Computed values

ScAlCl6 (C2)
functional: r2SCAN+D3(BJ)
remark: without LO-TO splitting
maximum zone-center phonon frequency (no LO-TO splitting): 399 cm^-1

orthorhombic Ta4Au (Fmmm, no. 69)
functional: r2SCAN
remark: without LO-TO splitting
maximum zone-center phonon frequency (no LO-TO splitting): 162 cm^-1

LaIrH6 (R-3m), +2.4% biaxial strain in the (11-20) plane, other dimensions held
functional: PBEsol
remark: without LO-TO splitting
maximum zone-center phonon frequency (no LO-TO splitting): 2067 cm^-1

L12 CoPt3, ε_biax = +1.5% in the (001) plane
functional: HSE06
remark: without LO-TO splitting
maximum zone-center phonon frequency (no LO-TO splitting): 204 cm^-1

tetragonal W8Hg (I4/mmm, no. 139), uniaxial [001] strain of +3.6%, laterally clamped
functional: CHGNet 0.3.0 (machine-learned potential)
remark: without LO-TO splitting
maximum zone-center phonon frequency (no LO-TO splitting): 165 cm^-1

cubic In4Co4BiSb3 (P-43m, no. 215)
functional: PET-OMat-S (machine-learned potential)
remark: without LO-TO splitting
maximum zone-center phonon frequency (no LO-TO splitting): 185 cm^-1

MnP-type WP (Pnma)
functional: HSE06
remark: without LO-TO splitting
maximum zone-center phonon frequency (no LO-TO splitting): 439 cm^-1

AlGa2N3 (Imm2)
functional: r2SCAN
remark: without LO-TO splitting
maximum zone-center phonon frequency (no LO-TO splitting): 718 cm^-1

tetragonal TiPt4Al3 (I4/mmm, no. 139)
functional: HSE06
remark: without LO-TO splitting
maximum zone-center phonon frequency (no LO-TO splitting): 390 cm^-1

monoclinic IrN2 (P21/c, no. 14), uniaxial strain ε = +1.5% along [100]
functional: LDA
remark: without LO-TO splitting
maximum zone-center phonon frequency (no LO-TO splitting): 892 cm^-1

tetragonal CsMgH2F (P4/mmm, no. 123)
functional: PBEsol
remark: without LO-TO splitting
maximum zone-center phonon frequency (no LO-TO splitting): 890 cm^-1

tetragonal VPtO4 (I41md, no. 109)
functional: PBEsol
remark: not the ground state; without LO-TO splitting
maximum zone-center phonon frequency (no LO-TO splitting): 712 cm^-1

orthorhombic Zr4CN (Cmmm, no. 65), ε_biax = +2% in the (010) plane
functional: r2SCAN
remark: without LO-TO splitting
maximum zone-center phonon frequency (no LO-TO splitting): 579 cm^-1

ZrOSe (P4/nmm)
functional: PBEsol
remark: without LO-TO splitting
maximum zone-center phonon frequency (no LO-TO splitting): 526 cm^-1

rhombohedral RbCrS2 (R3m, no. 160), ε_biax = +2% in the (10-10) plane
functional: PBEsol
remark: without LO-TO splitting
maximum zone-center phonon frequency (no LO-TO splitting): 310 cm^-1

TiAs (P-6m2), -1% biaxial strain in the (0001) plane
functional: HSE06
remark: without LO-TO splitting
maximum zone-center phonon frequency (no LO-TO splitting): 262 cm^-1

tetragonal CsMg4Bi3 (P4/mmm, no. 123)
functional: PBEsol+D3(BJ)
remark: without LO-TO splitting
maximum zone-center phonon frequency (no LO-TO splitting): 267 cm^-1

Pb3GeO4 (I4mm)
functional: MACE-MPA-0 (machine-learned potential)
remark: without LO-TO splitting
maximum zone-center phonon frequency (no LO-TO splitting): 460 cm^-1

trigonal ZrSn2S2Se4 (P3m1, no. 156), uniaxial strain ε = +1.2% along [0001]
functional: r2SCAN+D3(BJ)
remark: without LO-TO splitting
maximum zone-center phonon frequency (no LO-TO splitting): 325 cm^-1

orthorhombic KNa2P (Pmmn, no. 59)
functional: PBEsol
remark: without LO-TO splitting
maximum zone-center phonon frequency (no LO-TO splitting): 229 cm^-1

tetragonal Ca4In (I4/m, no. 87)
functional: PET-OMAD-S (machine-learned potential)
remark: without LO-TO splitting
maximum zone-center phonon frequency (no LO-TO splitting): 157 cm^-1

hexagonal Ni2Ge (P63/mmc, no. 194), +1% biaxial strain in (11-20), no Poisson relaxation
functional: PET-OMat-S (machine-learned potential)
remark: without LO-TO splitting
maximum zone-center phonon frequency (no LO-TO splitting): 284 cm^-1

rhombohedral NaClF6 (R-3, no. 148)
functional: PET-MAD-S 1.6 (machine-learned potential)
remark: without LO-TO splitting
maximum zone-center phonon frequency (no LO-TO splitting): 573 cm^-1

tetragonal Au3GaBi2 (I4/mmm, no. 139), lattice parameters set to Au3SnBi2 values
functional: SevenNet-0 (machine-learned potential)
remark: without LO-TO splitting
maximum zone-center phonon frequency (no LO-TO splitting): 200 cm^-1

kesterite Cu2CdGeSe4
functional: r2SCAN
remark: without LO-TO splitting
maximum zone-center phonon frequency (no LO-TO splitting): 248 cm^-1
measured: Cu2CdGeSe4 (Pmn21): highest zone-centre phonon 277 cm⁻¹ (powder, 295 K, micro-Raman)

zincblende GaSb, pressurized to 1.5 GPa
functional: r2SCAN
remark: without LO-TO splitting
maximum zone-center phonon frequency (no LO-TO splitting): 232 cm^-1
measured: GaSb (F-43m): highest zone-centre phonon 226 cm⁻¹ (by Raman scattering, on a bulk sample)

monoclinic ZrNbTi2Si4 (Pm, no. 6)
functional: PBEsol
remark: without LO-TO splitting
maximum zone-center phonon frequency (no LO-TO splitting): 449 cm^-1

rhombohedral ordered SnS0.25Se0.25Te0.5 (R-3m, no. 166), pressurized to 6 GPa
functional: LDA
remark: without LO-TO splitting
maximum zone-center phonon frequency (no LO-TO splitting): 218 cm^-1

cubic NbFeCoSi (F-43m, no. 216)
functional: BEEF-vdW
remark: without LO-TO splitting
maximum zone-center phonon frequency (no LO-TO splitting): 287 cm^-1

rhombohedral Ba3Lu4O9 (R3, no. 146), under +1.5% shear between [1-100] and [0001]
functional: r2SCAN
remark: without LO-TO splitting
maximum zone-center phonon frequency (no LO-TO splitting): 685 cm^-1

monoclinic ordered Sr0.5Ca0.5Ag2S2 (C2/m, no. 12), lattice parameters set to BaCaAg4S4 values
functional: r2SCAN
remark: without LO-TO splitting
maximum zone-center phonon frequency (no LO-TO splitting): 255 cm^-1

3R-MoSe2, uniaxial strain ε = +1.5% along [11-20]
functional: GFN1-xTB (tight binding)
remark: without LO-TO splitting
maximum zone-center phonon frequency (no LO-TO splitting): 288 cm^-1
measured: MoSe2 (bilayer, P63/mmc): highest zone-centre phonon 354 cm⁻¹ (few layers, 2 layers, 4 K, near-resonant Raman)